Compound, Space group, System, Method, Remark, Top optical phonon [cm⁻¹], experiment
Ga3AlLa4, Cm, "(001) biaxial strain, ε = +1%", GGA-PBEsol, without LO-TO splitting, 278, -
GeSn2, P3m1, -, GGA-PBEsol, without LO-TO splitting, 219, -
cubic TiS2, Fd-3m, -, PET-OMAD-S (machine-learned potential), without LO-TO splitting, 366, -
GaYF6, Fm-3m, -, DFT-LDA, without LO-TO splitting, 667, -
SnCuAsSe, R3m, -, GGA-PBEsol, without LO-TO splitting, 240, -
FeSi, Pm-3m, "(110) in-plane biaxial strain of +2%, no out-of-plane cell relaxation", CHGNet 0.3.0 (machine-learned potential), without LO-TO splitting, 85, "unstrained FeSi (cubic B20, P213): highest zone-centre phonon 436 cm⁻¹ (Raman scattering)"
Fe2TiSi, Fm-3m, -, PET-OMat-S (machine-learned potential), without LO-TO splitting, 335, -
Ga2InTe2Se, Cm, "(001) biaxial strain, ε = +3%", rVV10, without LO-TO splitting, 251, -
SrHfAu2, P4/mmm, -, SevenNet-l3i5 (machine-learned potential), without LO-TO splitting, 138, -
cubic perovskite HgCsF3, -, "(111) biaxial strain, ε = -2.4%", GGA-PBEsol, without LO-TO splitting, 382, -
Mg2Sr2SiGe, P4mm, uniaxial [110] strain of -1.5%, GGA-PBEsol, without LO-TO splitting, 291, -
GaAlIn2O4, C2, -, GGA-PBEsol, without LO-TO splitting, 732, -
AlTi2HfB, P4/mmm, keeping the HfTi2InB lattice, r²SCAN, without LO-TO splitting, 673, -
delafossite PdCoO2, R-3m, +2.4% biaxial strain in the (0001) plane, HSE, without LO-TO splitting, 741, "unstrained PdCoO2 (delafossite, R-3m): highest zone-centre phonon 730 cm⁻¹ (single crystal)"
SnGeCO6, P312, -, revPBE0, without LO-TO splitting, 855, -
CaPN, P21/m, -, HSE, without LO-TO splitting, 990, -
ScYCS, P-3m1, -, GGA-PBEsol, without LO-TO splitting, 566, -
rock-salt InAs, Fm-3m, -, r²SCAN, without LO-TO splitting, 115, "InAs (zincblende, F-43m): highest zone-centre phonon 217.4 cm⁻¹ (300 K, polarized micro-Raman)"
BaNa4As2, R-3m, -, r²SCAN, without LO-TO splitting, 219, -
Zn3Cu2Pt, P4/mmm, -, r²SCAN, without LO-TO splitting, 210, -
Al2Pt2LaSc, P-3m1, at a pressure of 8 GPa, HISS, without LO-TO splitting, 359, -
MoNi2Al, P4/mmm, -, GGA-PBEsol, without LO-TO splitting, 331, -
MgNi2Al, Fm-3m, -, DFT-LDA, without LO-TO splitting, 357, -
In4GaP4Sb, Imm2, at 3 GPa, PET-MAD-S 1.6 (machine-learned potential), without LO-TO splitting, 352, -